With PBE+D3(BJ), we obtain for trigonal W3VS7Se (space group P3m1) (-1.2% biaxial strain parallel to (0001)) a net magnetic moment of 0.1 μB per atom.
Calculations on rhombohedral Li8VO6 (space group R-3) (under biaxial strain of +2% in the (0001) plane, other dimensions fixed) with SCAN yield a net magnetic moment of 0.1 μB per atom.
With PBEsol, we obtain for Na2CoNiO4 (space group P-3m1) (+0.8% biaxial strain in the (0001) plane) a net magnetic moment of 0.1 μB per atom.
Calculations on spinel cobalt rhodium oxide (under biaxial strain of +2% in the (001) plane, other dimensions fixed) with mBJ yield a net magnetic moment of 0.0 μB per atom.
When unstrained FePt (P4/mmm) is measured, the net moment is 1.7 μB/atom. With optB88-vdW, we obtain for L10 FePt (space group P4/mmm) (+1.5% biaxial strain in the (001) plane) a net magnetic moment of 1.7 μB per atom.
Calculations on tetragonal Fe4RhCo3 (space group P4/mmm) with PBEsol yield a net magnetic moment of 2.2 μB per atom.
Calculations on trigonal Cs2In2Cr2O7 (space group P-31m) with PBE+U yield a net magnetic moment of 0.5 μB per atom.
With r2SCAN, we obtain for a sheet of CuNiO4 a net magnetic moment of 0.2 μB per atom.
With PBE+U, we obtain for trigonal Mn2Co2V2O9 (space group P-3c1) a net magnetic moment of 1.1 μB per atom.
Calculations on FeTe (space group Fm-3m) with rev-vdW-DF2 (remark: not the ground state) yield a net magnetic moment of 1.3 μB per atom.
With PW91, we obtain for FeCuHgAl (space group P4mm) (at 8 GPa) a net magnetic moment of 0.5 μB per atom.
With r2SCAN, we obtain for Na3Tl3FeO4 (space group P63mc) a net magnetic moment of 0.0 μB per atom.
With TPSS, we obtain for Hf4VCN4 (space group R3m) (on the lattice of Hf4ZrCN4) a net magnetic moment of 0.2 μB per atom.
With PBE, we obtain for a sheet of CrSBr (chromium thiobromide) (in-plane uniaxial ε = +2.4%, ⊥ shortest lattice translation) a net magnetic moment of 1.0 μB per atom.
Calculations on monoclinic CrNbS2Se2 (space group P2/m) with rev-vdW-DF2 yield a net magnetic moment of 0.4 μB per atom.
When unstrained CoPd (Fm-3m) is measured, the saturation moment per atom is 1.16 μB (extrapolated to 0 K and infinite field, magnetic induction). With PBE, we obtain for rhombohedral CoPd (space group R-3m) (+1.5% uniaxial deformation along [0001]) a net magnetic moment of 1.1 μB per atom.